Simulation summary

Formula  Symmetry  Case  Method  Remark  Result  experiment
IrCo$_{2}$Ni$_{2}$  P4/n, no. 85  2 + 2 superlattice  r2SCAN meta-GGA  -  magnetization M 1.19 μ_B/atom  -
Ta$_{3}$Ti$_{3}$WIr$_{5}$  Cmmm, no. 65  2 + 2 superlattice  r2SCAN meta-GGA  -  heat of formation -0.65 eV/atom  -
Ca$_{2}$Pd$_{4}$SnGeSi$_{2}$  P4mm, no. 99  1 + 1 superlattice  r2SCAN meta-GGA  -  D$_{calc}$ 6.599 g/cm^3; mean nearest-neighbor separation 2.609 angstrom; a-axis lattice constant 4.311 angstrom; unit cell dimension c 10.20 angstrom; average nearest-neighbor distance around Ge (CN = 5) 2.517 angstrom; average nearest-neighbor distance around Sn (CN = 5) 2.659 angstrom  -
NaLiTa$_{2}$O$_{6}$  R3, no. 146  1 + 1 superlattice  r2SCAN meta-GGA  -  heat of formation -2.90 eV/atom  -
α-cristobalite GeO$_{2}$  -  -  HSE06 hybrid DFT  -  cell volume per atom 15.6 Å3/atom  GeO2 (P42/mnm): volume 9.26 Å³/atom (diffraction)
MgNbCo$_{2}$  Fm-3m, no. 225  -  GGA-PBEsol  -  cell volume per atom 13.3 Å3/atom  -
CoSeS  Pmn2$_{1}$, no. 31  -  BEEF-vdW  -  near-Fermi-level density of states (DOS, window half-width ≈ 0.4 eV) 0.460 states/eV per atom; electron spin polarization in an energy window around E$_{F}$ 40.92 %; maximum local spin moment 0.954 μ_B  -
TaNbZn$_{4}$Tl$_{2}$  P4/mmm, no. 123  2 + 2 superlattice  GGA-PBEsol  -  heat of formation 0.14 eV/atom  -
W$_{8}$CoNi  P4/n, no. 85  2 + 2 superlattice  optPBE-vdW  doubtful: it includes the strain energy of another functional's geometry  heat of formation 0.21 eV/atom  -
TaTiSi$_{4}$  F222, no. 22  1 + 1 superlattice  HSE06 hybrid DFT  -  cell volume per atom 14.1 Å3/atom  -
KCuC$_{2}$  P4/mmm, no. 123  -  PET-MAD-S 1.6+D3(BJ) (machine-learned potential)  -  shear modulus (VRH average) 17.45 GPa; Young's modulus (Voigt–Reuss–Hill average) 44.99 GPa; elastic stiffness constant C$_{11}$ 29.57 GPa; elastic stiffness constant C$_{12}$ 17.30 GPa; elastic stiffness constant C$_{13}$ -1.34 GPa; elastic stiffness constant C$_{33}$ 355.8 GPa  -
TiSnS$_{4}$  P222$_{1}$, no. 17  2 + 2 superlattice  r2SCAN meta-GGA  doubtful  harmonic average of the effective mass of holes over crystal directions 2.525 m0  -
LuScNi$_{2}$Al$_{4}$  C2/m, no. 12  2 + 2 superlattice  GGA-PBEsol  -  cell volume per atom 16.1 Å3/atom  -
ErIrSi$_{3}$  I4mm, no. 107  -  r2SCAN meta-GGA  -  magnetization M 0.52 μ_B/atom  -
Rb$_{4}$ZnCdPbSn  Cm, no. 8  -  optB88-vdW  -  theoretical energy band gap 0.16 eV  -
MgTaPt$_{2}$  P4/mmm, no. 123  -  HSE06 hybrid DFT  -  near-Fermi-level density of states (DOS, window half-width ≈ 0.4 eV) 0.289 states/eV per atom  -